{"formula": "ZrO2", "sg": "Pca21", "xc": "SevenNet-0 (machine-learned potential)", "relative energy (fluorite-type polymorph taken as zero) [meV per atom]": -43.09}
{"formula": "FePd2PtNi4", "sg": "#99", "case": "uniaxial strain ε = +2.25% along [001]", "xc": "DFT (PBE)", "V/N [A^3/atom]": 12.9}
{"formula": "CsFeS2", "sg": "#71", "case": "(001)-plane biaxial strain: +3%", "xc": "DFT (PBEsol)", "net spin moment [μB per atom]": 0.00}
{"formula": "Sc4In2AlN7", "sg": "R3m", "case": "+0.75% uniaxial strain along [0001]", "xc": "DFT (PBE)", "a [Å]": 3.199, "c [Å]": 54.93, "density [g cm⁻³]": 5.470, "average distance from each atom to its closest neighbor [Å]": 2.239, "shortest center-to-vertex distance in the Al coordination polyhedron [Å]": 2.152, "maximum distance from Al to its first-shell neighbors [Å]": 2.171}
{"formula": "SnZrO3", "sg": "#99", "xc": "DFT (PBE)", "remark": "doubtful: it includes the strain energy of another functional's geometry", "relative total energy (Pm-3m phase taken as zero) [meV per atom]": -95.21}
{"formula": "ordered In0.5Al0.5P0.5As0.5", "sg": "#25", "case": "uniaxial strain ε = -2% along [100]", "xc": "DFT (PBEsol)", "V/N [A^3/atom]": 23.8}
{"formula": "GePS3", "sg": "Pc", "xc": "r2SCAN+rVV10", "V/N [A^3/atom]": 22.8}
{"formula": "Rb2AgMnF6", "sg": "Fm-3m", "xc": "vdW-DF-cx", "DOS within ~0.2 eV of EF [states/eV per atom]": 0.219, "near-EF spin polarization [%]": 100, "largest on-site spin moment [μB]": 3.663}
{"formula": "melonite (NiTe2)", "xc": "DFT (PBEsol)", "resistivity–mean free path product in the basal plane [10⁻¹⁶ Ω m²]": 12.55, "ρλ along the c-axis [10⁻¹⁶ Ω m²]": 12.58}
{"formula": "Bi3SbTe6", "sg": "Pm", "case": "+2.4% uniaxial strain along [100]", "xc": "hybrid DFT (HSE06)", "calculated band gap [eV]": 0.60}
{"formula": "GaBNAs", "sg": "P-6m2", "xc": "PET-MAD-S 1.6+D3(BJ) (machine-learned potential)", "enthalpy of formation [eV/atom]": 0.04}
{"formula": "KVO2", "sg": "P4/mmm", "xc": "DFT (PBEsol)", "a [Å]": 3.334, "c [Å]": 4.466, "density [g cm⁻³]": 4.081, "average distance from each atom to its closest neighbor [Å]": 2.233}
{"formula": "HfWS4", "sg": "P-4m2", "xc": "DFT (r2SCAN)", "V/N [A^3/atom]": 18.6}
{"formula": "MgZnGa4O8", "sg": "F-43m", "xc": "DFT (PBEsol)", "direction-averaged hole mass mh (harmonic mean) [m_e]": 2.333}
{"formula": "MgMnOSe", "sg": "#6", "xc": "DFT (PBEsol)", "calculated band gap [eV]": 0.00}
{"formula": "1T-PtS2", "sg": "P-3m1", "case": "on the lattice of PtSe2", "expt.": "PtS2 (P-3m1): highest zone-centre phonon = 343 cm⁻¹ (film, Raman)", "xc": "DFT-LDA", "remark": "without LO-TO splitting", "top zone-centre optical mode [cm⁻¹]": 305}
{"formula": "Hf2TiO6", "sg": "I4/mmm", "case": "at 8 GPa", "xc": "DFT (PBEsol)", "relative volume change [%]": -2.814}
{"formula": "ZrPtSi2", "sg": "#51", "xc": "DFT-LDA", "V/N [A^3/atom]": 15.9}
{"formula": "hcp Pd", "expt.": "Pd (phase not stated): band gap = 0 eV (a metal, no gap)", "xc": "DFT-LDA", "calculated band gap [eV]": 0.00}
{"formula": "Sn6S5Se", "sg": "#38", "case": "external pressure of 1 GPa", "xc": "PET-MAD-S 1.6 (machine-learned potential)", "V/N [A^3/atom]": 24.4}
{"formula": "Sr2TiSnO6", "sg": "#225", "case": "(110)-plane biaxial strain: -0.5%", "xc": "PET-MAD-S 1.6+D3(BJ) (machine-learned potential)", "elastic strain energy [meV per atom]": 0.683, "avg. in-plane stress (+ = tension) [GPa]": -1.780}
{"formula": "HfZrVO6", "sg": "#156", "xc": "DFT (PBEsol)", "DOS within ~0.2 eV of EF [states/eV per atom]": 0.307, "near-EF spin polarization [%]": 100, "largest on-site spin moment [μB]": 1.064}
{"formula": "ordered AlAs0.5Sb0.5", "sg": "#115", "case": "(001)-plane biaxial strain: -1%", "xc": "BLYP", "calculated Eg (direct) [eV]": 0.839}
{"formula": "rock-salt YBi", "sg": "Fm-3m", "xc": "PBE+SOC", "V/N [A^3/atom]": 31.6}
{"formula": "CoCu3", "sg": "#166", "xc": "MACE-MPA-0 (machine-learned potential)", "enthalpy of formation [eV/atom]": 0.08}
{"formula": "PdSeS", "sg": "#14", "case": "uniaxial strain ε = -0.5% along [001]", "xc": "r2SCAN+rVV10", "lowest zone-centre optic mode frequency (negative when imaginary) [cm⁻¹]": 25.23}
{"formula": "Li2Y", "sg": "#227", "xc": "PET-OMat-S (machine-learned potential)", "V/N [A^3/atom]": 23.8}
{"formula": "BiTe", "sg": "#166", "case": "(0001)-plane biaxial strain: +0.75%", "xc": "DFT (PBEsol)", "DOS within ~0.2 eV of EF [states/eV per atom]": 0.622, "avg. in-plane stress (+ = tension) [GPa]": 0.407}
{"formula": "TaMn2B6", "sg": "#191", "case": "at the lattice parameters of TaMo2B6", "xc": "DFT (PBEsol)", "average distance from each atom to its closest neighbor [Å]": 1.975, "average distance from the Mn site to its 12 nearest neighbors [Å]": 2.359}
{"formula": "Ti2ZrTaSi4", "sg": "#6", "xc": "r2SCAN+rVV10", "remark": "doubtful: it includes the strain energy of another functional's geometry", "enthalpy of formation [eV/atom]": -0.76}
{"formula": "LaNi4Cu2Al6", "sg": "#71", "xc": "DFT (PBE)", "V/N [A^3/atom]": 14.5}
{"formula": "Al3As2Sb", "sg": "#119", "xc": "DFT (PBEsol)", "direction-averaged hole mass mh (harmonic mean) [m_e]": 0.204, "VRH shear modulus G [GPa]": 34.94, "E_VRH [GPa]": 88.88, "C11 [GPa]": 119.1, "C12 [GPa]": 27.54}